Calculated properties

crystal	symmetry	case	method	remark	result	experiment
ordered Zr$_{0.5}$Ti$_{0.5}$Te$_{2}$	#10	ε_[001] = +1%, uniaxial	rSCAN	-	electronic DOS in a window of about ±0.2 eV centered on the Fermi energy 0.310 states/eV per atom	-
As$_{3}$B$_{7}$Sb$_{4}$	#146	biaxial ε$_{∥}$ = -1.2%, (0001) plane	mTASK	-	m$_{e}$* 0.28 mₑ	-
AuCuLaSn$_{2}$	#119	-	DFT (r2SCAN)	-	electronic DOS in a window of about ±0.2 eV centered on the Fermi energy 0.285 states/eV per atom	-
Bi$_{3}$Cd$_{4}$Cs	#123	-	PBEsol+D3(BJ)	doubtful: it relaxed to a cell whose proportions differ from the given one's by over 8%	volume 30.3 Å^3/atom	-
O$_{4}$V$_{2}$Zn	#141	under 6 GPa	AM05	-	electronic DOS in a window of about ±0.4 eV centered on the Fermi energy 0.624 states/eV per atom; highest spin magnetic moment among all atomic sites 1.416 μ_B	O4V2Zn (I41/amd) at ambient pressure: ordered moment 0.65 μB (for V, 1.8 K, neutron powder diffraction)
CrPt$_{2}$	#71	-	hybrid DFT (HSE06)	not the ground state; doubtful	computed electronic band gap 0.00 eV	-
C$_{18}$H$_{10}$Cl$_{2}$O$_{2}$S$_{2}$	#2	under 3 GPa	rVV10	doubtful	reciprocal of the direction-averaged inverse hole effective mass 3.017 mₑ	-
S$_{8}$Si$_{3}$Zr	#10	-	r2SCAN+D3(BJ)	-	relative energy E$_{rel}$ (reference: P$\bar{3}$m1 ordering) -22.29 meV atom⁻¹	-
SrTaNO2	P4mm	-	HISS+SOC	-	min. optical phonon freq. at Γ (imag. as negative) 124.5 cm^-1	-
CdS$_{2}$Se$_{3}$Zn$_{4}$	#160	biaxial ε$_{∥}$ = -2.4%, (0001) plane	DFT (r2SCAN)	-	volume 21.9 Å^3/atom	-
Heusler TiCo2Sn	Fm-3m	-	DFT-PBEsol	-	formation energy -0.39 eV per atom	formation enthalpy -154 kJ/mol, or -0.398 eV/atom (powder, 298 K, high-temperature direct synthesis calorimetry)
Ag$_{2}$CuPS$_{4}$	#40	-	MACE-MPA-0 (machine-learned potential)	-	Hill shear modulus 15.42 GPa; Hill Young's modulus E$_{H}$ 42.28 GPa; frequency of the highest optical mode at Γ in the computed cell 479.4 cm^-1; relative energy E$_{rel}$ (reference: I$\bar{4}$ ordering) 13.03 meV atom⁻¹; ν$_{VRH}$ 0.371; longitudinal sound speed in the polycrystalline material 4.117 km/s	-
A15 trichromium silicide	-	biaxial ε$_{∥}$ = +1%, (001) plane	r2SCAN-L	-	electronic DOS in a window of about ±0.2 eV centered on the Fermi energy 0.706 states/eV per atom; strain energy per atom 3.853 meV atom⁻¹; mean in-plane stress (negative in compression) 5.419 GPa	-
Bi2Te3-type indium(III) telluride	-	-	BEEF-vdW	-	formation energy -0.24 eV per atom	In2Te3 (F-43m): formation enthalpy -47.4 kcal/mol (298 K, combustion calorimetry)
FeTl12	Im-3	-	DFT (r2SCAN)	-	electronic DOS in a window of about ±0.4 eV centered on the Fermi energy 0.658 states/eV per atom; electron spin polarization in an energy window around E$_{F}$ -30.39 %; highest spin magnetic moment among all atomic sites 3.282 μ_B	-
Li$_{2}$SSe$_{3}$Ta$_{2}$	#156	-	hybrid DFT (HSE06)	-	computed E$_{g}$^dir 1.678 eV	-